1. FeMoAs2 (No. 31): GGA-PBE average DOS within approximately ±0.2 eV of the Fermi level 0.583 states/eV per atom, spin polarization P close to the Fermi level -56.08 %, largest local spin magnetic moment μ_spin 1.933 μB
2. WSSe (R3m), sheet, 1 layer: r²SCAN (remark: doubtful) conduction band minimum below the vacuum level 3.31 eV
3. SrHfRu2Si2 (No. 99), neutral vacancy on the hafnium sublattice, 24-atom cell, from the pure elements: PET-OMAD-S (machine-learned potential) formation energy 1.62 eV
4. Si6Ge5C (No. 1): GGA-PBEsol average distance between C and its 4 nearest neighbours 2.001 Å
5. ThSb2, (100) film, about 9 Å thick: DFT-LDA vacuum work function 5.02 eV
6. CuAlSnO4 (Imma), neutral Cu interstitial, 28-atom cell: GGA-PBEsol total magnetic moment per cell 0.931 μB, largest local spin magnetic moment μ_spin 0.312 μB
7. SnGeSeTe (No. 160), neutral tin-on-germanium antisite, 28-atom cell, from the pure elements: DFT-LDA (remark: doubtful: it includes the strain energy of another functional's geometry) formation energy -0.35 eV
8. Ir2P, (111) slab, about 10 Å thick: GGA-PBE average DOS within approximately ±0.2 eV of the Fermi level 0.336 states/eV per atom
9. Al4TeSSe2 (No. 156): LDA+SOC enthalpy of formation -0.62 eV/atom
10. Fe5Ni (No. 166): GGA-PBE lowest zone-centre optic mode frequency (negative when imaginary) 72.08 1/cm
11. ordered Sn0.5Si0.5O2 (100) (No. 113), 6.8 Å film: HSE06+D3(BJ)-ATM theoretical band gap 3.75 eV
12. NiAl (No. 166): PBE+rVV10L average DOS within approximately ±0.4 eV of the Fermi level 0.512 states/eV per atom
13. InGaSSe (No. 8), 2D sheet, 1 layer: HSE06@PBE theoretical band gap 2.53 eV
14. beta-CuCl (11-20), 3.8 Å film: GGA-PBE conduction band minimum below the vacuum level 3.23 eV
15. hexagonal ZnTe (11-20) (No. 186), 8.6 Å film: AM05 theoretical Eg (direct) 2.118 eV; vs measured: ZnTe (P63mc): optical gap = 3.13 eV (nanostructure, 1.5 nm, (11-20) face, UV-Vis absorption)
16. double perovskite Cs2AgInBr6 (Fm-3m), neutral Ag-on-In antisite, 40-atom cell, from the pure elements: r²SCAN (remark: doubtful) formation energy 2.88 eV